Rb₄NaH₅ (R3̄m, rhombohedral)
functional: PBEsol+D3
calculated smallest direct gap: 2.745 eV

InGaB2As4 (P1)
functional: HSE06
calculated smallest direct gap: 0.886 eV

C₁₀H₈N₂O₂Se (P1̄, triclinic)
functional: optB88-vdW
remark: doubtful
average electron effective mass: 4.12 m0

BaLaZnNbO₆ (P1, triclinic), [001] axis strained uniaxially by -3%
functional: HSE06+BSE
remark: doubtful
lowest direct exciton binding energy: 0.515 eV
energy of the lowest optically active exciton: 4.345 eV
index of refraction at 589 nm (excitons included): 2.272

Ag₃PS₄ (I4̄2m, tetragonal)
functional: PBEsol+D3
calculated bandgap: 1.13 eV
observed: Ag3PS4 (Pmn21): optical gap 2.43 eV (at room temperature, by diffuse reflectance)

Pb₅ZnS₂Te₄ (Cm, monoclinic)
functional: PBEsol
remark: doubtful
harmonic mean of the directional hole effective masses: 0.536 m0

RbFeSe₂ (C2/c, monoclinic)
functional: HSE06
largest single-site spin moment (m_max): 3.537 μ_B
observed: ordered moment 2.66 μB (powder, for Fe, neutron diffraction)

D022 VAl3 (I4/mmm), -1% biaxial strain in the (110) plane
functional: MACE-MPA-0 (machine-learned potential)
mean atomic volume: 14.0 A^3/atom

C16H12Se2 (P21)
functional: rVV10
mean atomic volume: 10.7 A^3/atom

SiSb (R3m, rhombohedral)
functional: LDA
mean atomic volume: 26.9 A^3/atom

NbAl₂ (P6₄22, hexagonal)
functional: r2SCAN
N(E) within ~0.2 eV of EF: 0.708 states/eV per atom

C₇H₅P (Pc, monoclinic), fixed C₇H₅As cell
functional: HSE06+D3
calculated bandgap: 3.88 eV

Pb4GeSi7 (P3m1), at 4 GPa
functional: TASK
remark: doubtful: the cell's symmetry or starting geometry may have kept it from a lower structure
N(E) within ~0.4 eV of EF: 0.360 states/eV per atom

V₈Au (I4/mmm, tetragonal), [001] axis strained uniaxially by +2%
functional: PBEsol
N(E) within ~0.2 eV of EF: 0.999 states/eV per atom
energy relative to the unstrained structure: 3.128 meV/atom
applied uniaxial stress (σ > 0 for tension): 3.800 GPa

CsNiIrCl₆ (P312, trigonal)
functional: SevenNet-l3i5+D3(BJ) (machine-learned potential)
K0: 24 GPa

Sc₃InO (Pm3̄m, cubic), uniaxially strained by +1.5% along [111], zero transverse strain
functional: PBEsol
N(E) within ~0.2 eV of EF: 0.653 states/eV per atom
energy relative to the unstrained structure: 2.219 meV/atom
applied uniaxial stress (σ > 0 for tension): 2.911 GPa

K₄NiO₄ (C2/m, monoclinic)
functional: HSE06
largest single-site spin moment (m_max): 1.017 μ_B

Ba₂TlPCl₂ (P6̄m2, hexagonal), (0001) plane strained biaxially by +4.5%
functional: LDA
remark: doubtful: the gap is so narrow that the bands may be inverted
average electron effective mass: 0.25 m0

Zr2Ta2NbCo (C2/m), -1% uniaxial strain along [001]
functional: r2SCAN
mean atomic volume: 18.6 A^3/atom

RuAl2 (I4/mmm), -0.5% uniaxial strain along [001]
functional: MACE-MPA-0 (machine-learned potential)
energy relative to the unstrained structure: 0.280 meV/atom
applied uniaxial stress (σ > 0 for tension): -1.313 GPa

Mg₃Zn₃S₂Se₄ (P3m1, trigonal), at 4 GPa
functional: r2SCAN
mean atomic volume: 21.9 A^3/atom

HfTi2SiO8 (Immm)
functional: r2SCAN
calculated density: 5.811 g/cm3
average distance from each atom to its closest neighbor: 1.872 Å
lattice parameter along the a axis: 5.943 Å
b: 6.355 Å
lattice constant c: 6.511 Å
average distance from the Ti site to its 6 nearest neighbors: 1.965 Å

Rb₂BaPtO₄ (I4̄m2, tetragonal)
functional: OFR2
remark: doubtful: a missing or small moment may come from starting with too little spin, or none
E_f: -1.47 eV/atom

SOCl2 (P21/c), at 1 GPa
functional: HSE06+BSE
lowest direct exciton binding energy: 2.084 eV
energy of the lowest optically active exciton: 2.972 eV
index of refraction at 589 nm (excitons included): 1.954

Cu₂MgSnS₃Se (Cc, monoclinic)
functional: PBEsol
calculated bandgap: 0.00 eV

SbTaO4 (Cmc21)
functional: SevenNet-l3i5 (machine-learned potential)
remark: doubtful
mean atomic volume: 14.2 A^3/atom
observed: SbTaO4 (Pnna): volume 13.37 Å³/atom (diffraction)

PbFCl-type GdOCl, [001] axis strained uniaxially by +1.5%
functional: SevenNet-0 (machine-learned potential)
energy relative to the unstrained structure: 0.317 meV/atom
applied uniaxial stress (σ > 0 for tension): 0.351 GPa

Al2SiO5 (Cmcm)
functional: LDA
average electron effective mass: 0.42 m0

Ti₂CuAl (Pmmm, orthorhombic), (001) plane strained biaxially by +3%
functional: PET-OMat-S (machine-learned potential)
energy relative to the unstrained structure: 17.10 meV/atom
mean in-plane stress σ∥ (positive = tensile): 5.690 GPa

Mo₂CrN (P6₃/mmc, hexagonal)
functional: WC
N(E) within ~0.2 eV of EF: 1.066 states/eV per atom
DOS spin polarization near EF: -13.84 %
largest single-site spin moment (m_max): 1.046 μ_B

PdPt₅ (C2/m, monoclinic)
functional: mBEEF
remark: doubtful: it includes the strain energy of another functional's geometry
E_f: -0.02 eV/atom

Al₄GaN₄As (I4̄m2, tetragonal)
functional: SCAN
remark: doubtful
N(E) within ~0.2 eV of EF: 0.103 states/eV per atom